DFT results

compound & space group & case & method & remark & volume per atom [Å³ per atom] & experimental value \\
\hline
monoclinic Ga$_{2}$AlN$_{2}$Sb & Cm & - & HISS+SOC & - & 15 & - \\
ceria (cerium dioxide) & - & +1.5% biaxial strain in the (111) plane & PBEsol+D3(BJ) & - & 13 & unstrained CeO2 (Fm-3m): volume 13.18 Å³/atom (298 K, diffraction) \\
rhombohedral Ba$_{2}$AuO$_{2}$F & R-3m & - & HSE06 & - & 23 & - \\
RuCuBi2O6 & R3 & - & SevenNet-l3i5 (machine-learned potential) & not the ground state & 14 & - \\
BaSr3O4 & Pm-3m & - & HISS & - & 18 & - \\
monoclinic Cd$_{4}$MgBeS$_{2}$Se$_{4}$ & Cm & - & PBEsol & - & 25 & - \\
hexagonal Zr$_{2}$N$_{2}$Te & P6$_{3}$/mmc & at 10 GPa & r²SCAN & - & 16 & - \\
monoclinic La$_{2}$C$_{2}$SO & Cm & - & LDA & - & 20 & - \\
CuPd & P3m1 & - & HSE06 & - & 14 & CuPd (Pm-3m): volume 13.34 Å³/atom (diffraction) \\
cesium sodium iron chloride double perovskite & - & - & MACE-MPA-0 (machine-learned potential) & - & 29 & volume 27.64 Å³/atom (300 K, diffraction) \\
rhombohedral SrAlGaB$_{2}$O$_{7}$ & R3 & +3% biaxial strain in the (0001) plane & r2SCAN0 & - & 15 & - \\
Fe3GaSi2 & P6/mmm & +0.8% biaxial strain in the (0001) plane & HSE03 & - & 14 & - \\
tetragonal Ti$_{4}$MoCo$_{3}$ & P4/mmm & - & r²SCAN & - & 14 & - \\
tetragonal lead scandium niobate (Pb$_{2}$ScNbO$_{6}$) & P4/mmm & - & r²SCAN & - & 13 & - \\
orthorhombic Li$_{5}$AgCu$_{4}$ & Cmmm & -1.5% uniaxial strain along [100] & PBEsol & - & 13 & - \\
CdPbSSe & P3m1 & - & HISS & - & 31 & - \\